At the PBEsol level, PtPdSi2 in P21/m shows an electronic DOS in a window of about ±0.2 eV centered on the Fermi energy of 0.249 states/eV per atom.
At the PBE level, LaCoAl2 in Cmmm (biaxial ε_∥ = +1%, (001) plane) shows a cell volume per atom of 20.5 Å3/atom.
At the PBE+SOC level, CuSn4 in Ccce shows an electronic DOS in a window of about ±0.2 eV centered on the Fermi energy of 0.429 states/eV per atom.
At the EAM (force field) level, Fe2Co2Pd3Ni in P2/m (biaxial ε_∥ = -0.8%, (001) plane) shows an elastic strain energy of 1.614 meV/atom and an average in-plane normal stress (+ tensile, − compressive) of -2.561 GPa.
According to AM05, H4MnO2Cl2 in C2/m has a cell volume per atom of 13.2 Å3/atom. Experimentally, it has a volume of 13.22 Å³/atom (diffraction).
According to GFN1-xTB (tight binding), 10H-carborundum in P3m1 (uniaxial strain ∥ [0001]: -1%) has a calculated energy gap of 2.31 eV. In experiments on unstrained SiC (hexagonal, P63mc), the band gap is 3.26 eV.
According to PBE+D3(BJ), InGaSe2 in R3m has a calculated energy gap of 0.33 eV.
At the rev-vdW-DF2 level, PbSnO2 in Pma2 (+2% biaxial strain in the (001) plane, other dimensions held) shows an orientationally averaged effective hole mass (harmonic average) of 1.279 m₀, an elastic strain energy of 3.627 meV/atom and an average in-plane normal stress (+ tensile, − compressive) of 1.752 GPa.